## tetragonal InAlN$_2$ (P$\bar{4}$m2, tetragonal), on the lattice of GaAlN2
HSE03 results
calculated minimum direct band gap: 2.851 eV
expt.: Al0.5In0.5N (alloy, wurtzite, P63mc): optical gap = 2.56 eV (film, sputtered on sapphire, degenerate n-type 10^20-10^21 cm-3, Burstein-Moss shifted)

## AlGa3O6 (R3), +3% biaxial strain in the (0001) plane
DFT (PBE) results
calculated minimum direct band gap: 2.518 eV
expt.: Al0.5Ga1.5O3 (alloy, monoclinic beta, C2/m): band gap = 5.15 eV (film, XPS energy loss onset)

## BaSrTi2O6 (Fm-3m), +1% biaxial strain in the (001) plane
DFT (PBEsol) results
calculated minimum direct band gap: 1.741 eV
expt.: BaSrTi2O6 (alloy, Pm-3m): smallest direct gap = 3.96 eV (film, optical transmittance)

## cubic Na$_2$KIrF$_6$ (Fm$\bar{3}$m, cubic)
MS2 results
calculated minimum direct band gap: 1.775 eV

## rhombohedral CdMg$_4$S$_5$ (R3m, rhombohedral)
PBE0 results
calculated minimum direct band gap: 4.058 eV

## rhombohedral LiBiO$_3$ (lithium bismuthate) (R$\bar{3}$c, rhombohedral), +2% biaxial strain in the (0001) plane
BLYP results
calculated minimum direct band gap: 0.539 eV
expt.: unstrained LiBiO3 (Pccn): optical gap = 1.7 eV (diffuse reflectance)

## rhombohedral SnSSe (R3m, rhombohedral)
PBE0@PBE results
calculated minimum direct band gap: 1.960 eV

## tetragonal Pb5SSeTe3 (I4mm)
BLYP results
calculated minimum direct band gap: 0.905 eV

## tetragonal perovskite PTO
GW (G0W0 from PBE) results
calculated minimum direct band gap: 3.903 eV

## tetragonal InGaAl2N4 (P-42m)
PBE+D2 results
calculated minimum direct band gap: 1.796 eV

## 4H-SiC (P63mc), +2.4% biaxial strain in the (0001) plane, other dimensions held
GW (G0W0 from PBEsol) results
calculated minimum direct band gap: 4.188 eV
expt.: unstrained SiC (3C, F-43m): smallest direct gap = 6.0 eV (298 K)

## ZnSe (zinc(II) selenide)
DFT (PBEsol) results
calculated minimum direct band gap: 1.244 eV
expt.: band gap = 2.7 eV (bulk)

## monoclinic CdZn$_3$S$_4$ (Pm, monoclinic)
HSE06@PBE results
calculated minimum direct band gap: 2.908 eV
expt.: Cd0.25Zn0.75S (alloy, P63mc): band gap = 3.2 eV (film, optical absorption)

## trigonal LuAgZnP$_2$ (P3m1, trigonal), +2% uniaxial strain along [0001], other dimensions held
AM05 results
calculated minimum direct band gap: 0.690 eV

## monoclinic Cu$_2$CdSnO$_4$ (C2/m, monoclinic), -3.6% biaxial strain in the (100) plane, other dimensions held
DFT (PBEsol) results
calculated minimum direct band gap: 0.598 eV

## hexagonal lanthana (P$\bar{3}$m1, trigonal)
hybrid DFT (HSE06) results
calculated minimum direct band gap: 5.444 eV
expt.: La2O3 (C-form, Ia-3): optical gap = 5.6 eV (film, onset of strong absorption, UV absorption edge)

## tetragonal Sr$_2$ZrTiO$_6$ (I4/m, tetragonal), at 1.5 GPa
optB88-vdW results
calculated minimum direct band gap: 2.814 eV

## orthorhombic Y$_3$NbO$_7$ (Cmcm, orthorhombic)
HSE06@PBE results
calculated minimum direct band gap: 4.827 eV

## orthorhombic Na$_2$O (disodium oxide) (Pnma, orthorhombic)
PBE+D3(BJ) results
calculated minimum direct band gap: 1.771 eV

## rock-salt CsF (Fm-3m)
DFT (PBE) results
calculated minimum direct band gap: 5.537 eV

## trigonal Al$_2$GaP$_2$As (P3m1, trigonal), +3% biaxial strain in the (10-10) plane, other dimensions held
DFT (PBE) results
calculated minimum direct band gap: 1.034 eV

## In5P3As2 (Imm2)
DFT (PBEsol) results
remark: doubtful: the gap is so narrow that the bands may be crossed or inverted
calculated minimum direct band gap: 0.106 eV
expt.: In5P3As2 (alloy, F-43m): band gap = 0.93 eV (film, 4 K, photoluminescence)

## hexagonal Bi$_2$GaInS$_6$ (P$\bar{6}$m2, hexagonal)
HSE06@PBE results
calculated minimum direct band gap: 1.523 eV

## orthorhombic SnGeO$_4$ (Pmn2$_1$, orthorhombic), +4.5% uniaxial strain along [100]
r2SCANh results
calculated minimum direct band gap: 2.272 eV